First-principles data

Q: What does PET-MAD-S 1.6 (machine-learned potential) give for In4NP2As [R3m] (at 2 GPa)?
A: The lowest optical phonon at the zone centre (negative if imaginary) is 35.41 cm⁻¹.

Q: What does r2SCAN+SOC give for TaAgCu$_4$ [#216]?
A: The formation energy is 0.11 eV per atom.

Task: estimate the optB86b-vdW result for Mg$_2$Cd$_2$ZnTe$_5$ [#44] (remark: doubtful: it includes the strain energy of another functional's geometry).
Answer: formation energy -0.57 eV per atom

Task: estimate the r2SCAN+SOC result for Ba$_2$SnS$_4$ [#11].
Answer: calculated band gap 2.64 eV

Task: estimate the DFT-PBEsol result for MoW$_3$Ir$_2$Ni$_2$ [#42].
Answer: longitudinal speed of sound in a polycrystal 5.449 km/s, transverse speed of sound in a polycrystal 2.905 km/s and elastic Debye temperature 402.2 K

Task: estimate the DFT-PBEsol result for RbNa$_2$Sc$_3$S$_6$ [#8] (remark: doubtful).
Answer: electron effective mass 0.82 electron masses

Task: estimate the HSE06+D3 result for ZrS$_3$ [#11] (uniaxial strain ∥ [100]: +2%, transverse dimensions constant) (remark: without LO-TO splitting).
Answer: highest zone-center phonon 560 cm⁻¹
In experiments on unstrained ZrS3 (monoclinic ZrS3 type, P21/m), the highest zone-centre phonon is 527 cm⁻¹ (Raman spectroscopy).

Task: estimate the DFT (LDA) result for CoNi2 [I4/mmm].
Answer: calculated band gap 0.00 eV